Calculated properties

| crystal | symmetry | case | method | calculated smallest direct gap [eV] | measured |
|---|---|---|---|---|---|
| trigonal ordered CdBeS1.5Te0.5 | P3m1 | - | HSEsol | 0.316 | - |
| trigonal InGa2P2As | P3m1 | at 6 GPa | DFT-PBEsol | 0.529 | - |
| InTe | - | sheet, +2% biaxial strain in its plane | DFT-PBE | 1.094 | - |
| orthorhombic AlB3N4 | Amm2 | - | DFT-r2SCAN | 3.260 | - |
| 2H-copper gallium oxide | P63/mmc | (0001)-plane biaxial strain: -1% | HSE06+D3(BJ) | 3.581 | CuGaO2 (Pna21): optical gap 1.47 eV (at an unstated temperature, by diffuse reflectance, on a powder) |
| tetragonal ordered KCd0.5Hg0.5Cl3 | P4/mmm | at 1.5 GPa | DFT-HSE06 | 3.165 | - |
| tetragonal zirconium orthosilicate (ZrSiO4) | I-4m2 | - | GW (G0W0@PBE) | 5.359 | - |
| Na2In2GeS6 | Cc | +1.5% uniaxial strain along [100] | mBJ | 3.442 | unstrained Na2In2GeS6 (Cc): band gap 3.17 eV (powder, 298 K, UV-vis diffuse reflectance) |
| orthorhombic lead dihydride (PbH2) | Pnma | - | GLLB-SC | 2.154 | - |
| hexagonal ordered Ge1.5Si1.5N4 | P-6 | (0001)-plane biaxial strain: +3% | PBE0@PBE | 4.693 | - |
| monoclinic Sc3Ga2AlN6 | Cm | (100)-plane biaxial strain: +1.6% | DFT-PBEsol | 2.197 | - |
| ordered W0.5Mo0.5Se2 | - | nanosheet, under an in-plane biaxial strain of +1% | PBE+SOC | 1.302 | - |
| orthorhombic KScTi2O6 | Pmm2 | at 10 GPa | DFT-PBEsol | 3.136 | - |
| orthorhombic Ga2NCl | Pmn21 | - | HSE06@PBE | 2.613 | - |
| hexagonal lithium indium oxide (LiInO2) | P63/mmc | at 4 GPa | mBJ | 4.162 | - |
| trigonal ordered ScIn0.5Ga0.5O3 | P-3m1 | (0001)-plane biaxial strain: -1% | r²SCAN0 | 5.056 | - |